Calculated properties

SrZn2P2 in #139 by PET-OMat-S (machine-learned potential) (remark: without LO-TO splitting) → top zone-centre optical mode 289 cm^-1; vs experimental value: SrZn2P2 (P-3m1): highest zone-centre phonon 313 cm⁻¹ (film, Raman)
B20 MnSi in #198, (001) biaxial strain, ε = +2.25% by r2SCAN (remark: without LO-TO splitting) → top zone-centre optical mode 426 cm^-1; vs experimental value: unstrained MnSi (P213): highest zone-centre phonon 452 cm⁻¹ (single crystal, 17 K, Raman scattering)
Sb2Se3 in #164 by r2SCAN+D3(BJ) (remark: without LO-TO splitting) → top zone-centre optical mode 212 cm^-1; vs experimental value: Sb2Se3 (orthorhombic Pbnm, Pnma): highest zone-centre phonon 213.3 cm⁻¹ (single crystal, Raman spectroscopy)
AuCuGa2O4 in #187 by HSE06 (remark: without LO-TO splitting) → top zone-centre optical mode 749 cm^-1